Ni$_{2}$BaAs$_{2}$ (space group I4/mmm), at p = 20 GPa by CHGNet 0.3.0 (machine-learned potential) => mean atomic volume 16.3 Å³/atom
LiTiO3 (space group P4mm) by MACE-MPA-0 (machine-learned potential) => bulk modulus B$_{0}$ 113 GPa
MnPtNi6 (space group P4/mmm) by PBE => N(E) within ~0.2 eV of E$_{F}$ 1.483 states/eV per atom, degree of spin polarisation around E$_{F}$ -34.46 %, maximum atom-resolved spin moment 3.100 μB
Ge3C (space group P2/m) by PBEsol => N(E) within ~0.2 eV of E$_{F}$ 0.161 states/eV per atom
WTaSe$_{4}$ (space group P$\bar{6}$m2), +2% [11$\bar{2}$0] uniaxial strain by LDA => N(E) within ~0.2 eV of E$_{F}$ 0.442 states/eV per atom
Mg2Si (space group Fm-3m) by PBEsol => mean atomic volume 21.1 Å³/atom; vs expt.: volume = 21.34 Å³/atom (diffraction)
HfNbN2 (space group P-6m2), +1.5% biaxial strain in the (0001) plane, other dimensions held by revPBE => calculated energy gap 0.00 eV
ordered Ba$_{0.75}$Sr$_{0.25}$Si$_{2}$ (space group Cmmm) by PBEsol => unit cell dimension a 8.329 Å, cell length b 9.813 Å, c-axis length 7.025 Å, mass density 4.189 g cm⁻³, average nearest-neighbor distance 2.703 Å, shortest center-to-vertex distance in the Sr coordination polyhedron 3.348 Å
Li4PCl (space group R-3m), -3% biaxial strain in the (0001) plane by HSE06@PBE => calculated minimum direct band gap 1.416 eV
Au2GeS3 (space group Cc) by SCAN => calculated minimum direct band gap 0.826 eV
Ge2C3 (space group R3m), at 8 GPa by GFN1-xTB (tight binding) => mean atomic volume 10.6 Å³/atom
BiLi$_{6}$KO$_{6}$ (space group R$\bar{3}$m), ε = +1.5% along [1$\bar{1}$00], all other strain components zero by PBE => minimum optical phonon frequency ω$_{min}$ at the Γ point (imaginary modes negative) 77.63 cm-1, average ε$_{∞}$ 3.864, n$_{∞}$ (orientational average) 1.966
Cs$_{3}$BrI$_{2}$ (space group I4/mmm), biaxially strained by -0.75% in the (001) plane by PBEsol => unit cell dimension a 5.279 Å, c-axis length 22.50 Å, mass density 3.880 g cm⁻³, average nearest-neighbor distance 3.682 Å, shortest center-to-vertex distance in the Br coordination polyhedron 3.629 Å, maximum first-shell Br–neighbour separation r$_{max}$ 3.733 Å
Cs$_{2}$GeF$_{6}$ (space group Fm$\bar{3}$m) by PBE0@PBE => calculated energy gap 9.44 eV
Ga3AlSb2As2 (space group Cm) by PBE => calculated energy gap 0.00 eV
BiTlSe$_{2}$ (space group R$\bar{3}$m) by PBEsol (remark: without LO-TO splitting) => highest-frequency Γ mode without LO–TO splitting 144 cm-1
ScLaF$_{6}$ (space group P$\bar{3}$m1), fixed LuScF$_{6}$ cell by PBE => calculated energy gap 6.05 eV
Sn3SSe2 (space group P-3m1) by PET-MAD-S 1.6 (machine-learned potential) => formation enthalpy -0.42 eV/atom
FeLuTe$_{3}$ (space group Pm$\bar{3}$m) by PBE (remark: doubtful) => net spin moment 0.54 Bohr magnetons per atom
CoPd (space group R$\bar{3}$m), biaxially strained by -0.75% in the (0001) plane by AM05 (remark: not the ground state) => N(E) within ~0.4 eV of E$_{F}$ 1.484 states/eV per atom, maximum atom-resolved spin moment 1.921 μB; vs expt.: unstrained CoPd (alloy, Fm-3m): ordered moment = 2 μB (for Co, neutron diffuse scattering)
ordered AlAs$_{0.5}$Sb$_{0.5}$ (space group R3m), biaxially strained by +0.8% in the (0001) plane by r2SCAN => calculated minimum direct band gap 0.736 eV
CaMg$_{2}$Cl$_{6}$ (space group C2/m) by PBE+D3(BJ) => minimum optical phonon frequency ω$_{min}$ at the Γ point (imaginary modes negative) 58.05 cm-1, average ε$_{∞}$ 2.862, n$_{∞}$ (orientational average) 1.692
Cu3AgBr4 (space group P-43m), -1% biaxial strain in the (001) plane by CHGNet 0.3.0+D3(BJ) (machine-learned potential) => strain energy -0.063 meV per atom, average in-plane normal stress (+ tensile, − compressive) -0.005 GPa
Nb$_{2}$WC$_{3}$ (space group P$\bar{3}$m1), biaxially strained by +2% in the (0001) plane by PBE => perpendicular strain ε$_{⊥}$ along the (0001) normal -1.490 %